First-principles data

compound, symmetry, case, method, calculated bandgap [eV], experiment
Cd1 Ga1 In1 O4, "Imma, no. 74", -, HSE06@PBE, 2.4, -
alpha-ZnCl2, -, "(110) surface plane, d_slab = 10.3 Å", AM05, 3.8, -
Cd1 Mg1 S4 Zn2, "P3m1, no. 156", "(11-20) surface plane, d_slab = 9.8 Å", HSE06@PBE, 3.4, -
Al2 As3 Ga1, "I-4m2, no. 119", "(100) surface plane, d_slab = 6.0 Å", PBE+D3(BJ), 0.3, -
Al1 As3 Ga2, "I-4m2, no. 119", "(100) surface plane, d_slab = 10.2 Å", HSEsol, 1.4, -
Hf2TiZr3N4, Cm, -, DFT (PBE), 0.0, -
rock-salt YN, Fm-3m, "(001) surface, 9.7 Å film", HSE06@PBE, 1.4, bulk YN (Fm-3m): band gap = 1.5 eV
NiAs-type CrTe, -, "(11-20) surface plane, d_slab = 4.1 Å", DFT (PBEsol), 0.0, "bulk CrTe (B8_1 (NiAs type), P63/mmc): band gap = 0 eV (metallic, no gap)"
Al1 B1 N1 P1, "I212121, no. 24", -, PBEsol0, 2.0, -
Janus SnSSe, "P3m1, no. 156", "freestanding sheet, 2-layer slab", hybrid DFT (HSE06), 1.5, "SnSSe (alloy, P-3m1): band gap = 1.59 eV (nanostructure, diffuse reflectance)"
Au1 Cu1 Sn2, "Imm2, no. 44", "(010) surface plane, d_slab = 15.7 Å", DFT (PBE), 0.0, -
Ge2 Sb4 Se1 Te7, "Cm, no. 8", "freestanding sheet, 2-layer slab", r²SCAN+rVV10, 0.0, -
Y2Si3N4O3, P-421m, "(100) surface, 3.8 Å film", DFT (PBE), 2.6, -
VN, P63/mmc, "(10-10) surface, 7.1 Å film", DFT (r2SCAN), 0.0, "bulk VN (NaCl type, Fm-3m): band gap = 0 eV (a metal, no gap)"
chalcopyrite CdSiAs2, -, -, B3LYP, 1.6, band gap = 1.55 eV (chalcopyrite)
H4 La1 Sc1, "R-3m, no. 166", "(11-20) surface plane, d_slab = 5.5 Å", DFT (PBE), 0.0, -
Ag1 Br6 In1 K2, "Fm-3m, no. 225", -, hybrid DFT (HSE06), 1.2, -
F6 K2 Mg1 Ni1, "P4/mmm, no. 123", -, r²SCAN0, 7.9, -
body-centered tetragonal In, -, "(100) surface plane, d_slab = 7.7 Å", DFT-LDA, 0.0, "bulk In (I4/mmm): band gap = 0 eV (a metal, no gap)"
Cs1 Mn1 P1, "P4/nmm, no. 129", "(100) surface plane, d_slab = 9.5 Å", DFT-LDA, 0.0, -
In3PSb2, I-4m2, "(100) surface, 4.5 Å film", PBE+D3(BJ), 0.8, -
As1 Li2 P1 Zn2, "P-4m2, no. 115", -, HSE06@PBE, 1.6, -
S1 Se1 W1, "P-3m1, no. 164", "freestanding sheet, 3-layer slab", DFT (r2SCAN), 1.0, "S1 Se1 W1 (P3m1): optical gap = 1.89 eV (film, 1 layer, 4 K, reflectance contrast and photoluminescence)"
wurtzite CdTe, P63mc, "(10-10) surface, 4.0 Å film", HSE06@PBE, 2.5, "CdTe (wurtzite, P63mc): band gap = 1.53 eV (nanostructure, micro-photoluminescence)"
S2 Si1, "P21/c, no. 14", "freestanding sheet, 3-layer slab", r²SCAN+rVV10, 3.5, -
In1 O3 Sc1, "R-3, no. 148", "(0001) surface plane, d_slab = 9.5 Å", hybrid DFT (HSE06), 4.7, -
Ba1 Pt3 Sb3 Sr2, "R32, no. 155", -, DFT (r2SCAN), 0.0, -
ordered Si0.5Ge0.5, "C2/c, no. 15", "(001) surface plane, 7.2-Å-thick slab passivated with hydrogen", DFT-LDA, 1.0, "Si0.5Ge0.5 (alloy, amorphous): optical gap = 1.43 eV (film, hydrogenated a-Si,Ge:H, about 50 at.% Ge, magnetron sputtered, Tauc plot)"
Cs2 I6 Sn1, "Fm-3m, no. 225", "(111) surface plane, d_slab = 20.9 Å", AM05, 0.3, -
wurtzite InP, -, "(10-10) surface plane, d_slab = 14.6 Å", DFT (PBE), 0.8, "InP (P63mc): band gap = 1.42 eV (nanostructure, 300 K, photoluminescence)"
A-La2O3, -, "(0001) surface plane, d_slab = 12.1 Å", HSE06@PBE, 5.6, "bulk La2O3 (hexagonal, P-3m1): band gap = 5.8 eV"
ordered In0.5Ga1.5O3, "R3, no. 146", -, PBE+D3(BJ), 1.9, In0.5Ga1.5O3 (alloy): band gap = 4.55 eV (film)